Computed values

When MgCuAgHfTe4 in I-4 is calculated with PET-MAD-S 1.6 (machine-learned potential), the bulk elastic modulus is 45 GPa. We ran HSE06 on orthorhombic CsPbBr3 in Pnma (+0.8% uniaxial strain along [001]) and found that its calculated smallest valence-to-conduction band gap at the same k-point is 3.881 eV. When tetragonal KBe4As3 in P4/mmm is calculated with r2SCAN, the mh* (harmonic average over directions) is 0.285 m_e. When LaTi2CoIr in Cmcm is calculated with PET-OMat-S (machine-learned potential), the volume per atom is 19.0 Å^3/atom. When cubic La3CoSn in Pm-3m (-1.6% biaxial strain in the (111) plane) is calculated with HSE06, the lowest zone-centre optic mode frequency (negative when imaginary) is 69.19 1/cm. When orthorhombic Bi4O4TeS in Cmmm is calculated with r2SCAN, the volume per atom is 19.1 Å^3/atom. In experiments on unstrained VIr (P4/mmm), the volume is 13.79 Å³/atom (diffraction). When L10 VIr in P4/mmm (+1% biaxial strain in the (100) plane) is calculated with HSE06, the volume per atom is 13.6 Å^3/atom. We ran mBEEF on cubic NaCuS in F-43m and found that its mh* (harmonic average over directions) is 0.564 m_e. When orthorhombic ordered Mo0.5W0.5O3 in Pma2 is calculated with PBEsol, the volume per atom is 14.0 Å^3/atom. Experiment gives Ga0.75Al0.25N (alloy, P63mc) a band gap of 3.95 eV (film, 106 nm, 300 K, spectroscopic ellipsometry). We ran optB86b-vdW on tetragonal ordered Ga0.75Al0.25N in I-42m (-3% uniaxial strain along [001]) and found that its calculated smallest valence-to-conduction band gap at the same k-point is 2.335 eV. When trigonal SrLaPt2Ga2 in P-3m1 is calculated with PBEsol, the bulk elastic modulus is 77 GPa. When tetragonal VPd7 in I4/mmm (-1% uniaxial strain along [110]) is calculated with optB88-vdW, the near-Fermi-level density of states (DOS, window half-width ≈ 0.2 eV) is 1.026 states/eV per atom. We ran r2SCAN on monoclinic Li2HgSnSeTe3 in Cm (+0.8% uniaxial strain along [010]) and found that its elastic strain energy is 0.254 meV/atom and its uniaxial stress σ (positive in tension) is 0.328 GPa. We ran PET-OMAD-S (machine-learned potential) on monoclinic Mg3BeO4 in Cm (remark: doubtful: the cell and its end members may not have kept one structure) and found that its energy relative to the composition-weighted average of BeO and MgO in their P63mc forms is 104.4 meV/atom. We ran r2SCAN on ferroelectric LiTaO3 in R3c (-3% uniaxial strain along [0001]) (remark: without LO-TO splitting) and found that its highest-frequency Γ mode without LO–TO splitting is 929 1/cm. We ran B3PW91 on In5GaAs6 in P3m1 and found that its calculated VBM–CBM gap is 0.62 eV. We ran PBEsol on tetragonal ordered W0.5Mo0.5Pt2 in P4/mmm (+0.8% uniaxial strain along [001]) and found that its volume per atom is 15.1 Å^3/atom. We ran PBEsol on tetragonal TaW4 in I4/mmm (remark: without LO-TO splitting) and found that its highest-frequency Γ mode without LO–TO splitting is 214 1/cm. When Te2Se in P63mc is calculated with HSE06+D3(BJ), the calculated smallest valence-to-conduction band gap at the same k-point is 0.729 eV. When trigonal InGa3Te2S2 in P3m1 is calculated with rVV10, the elastic tensor component C44 is 9.91 GPa and the ν_VRH is 0.278. In experiments on SnO2 (P42/mnm), the band gap is 3.7 eV (n-type). We ran r2SCAN on rutile SnO2 in P42/mnm (+3.6% biaxial strain in the (110) plane) and found that its calculated smallest valence-to-conduction band gap at the same k-point is 0.999 eV. We ran MS-B86bl on monoclinic Ge2Si3C3 in Pm and found that its calculated VBM–CBM gap is 0.00 eV. We ran LAK on tetragonal Fe2CoNiPd4P4 in I-42m (+4.5% shear strain between [100] and [001]) and found that its near-Fermi-level density of states (DOS, window half-width ≈ 0.4 eV) is 0.355 states/eV per atom. We ran r2SCAN on L12 Ni3Pd and found that its calculated density is 9.981 g/cm^3, its mean nearest-neighbour (NN) spacing is 2.552 angstrom, its cell length a is 3.609 angstrom and its average Pd-site bond length (12 nearest neighbors) is 2.552 angstrom.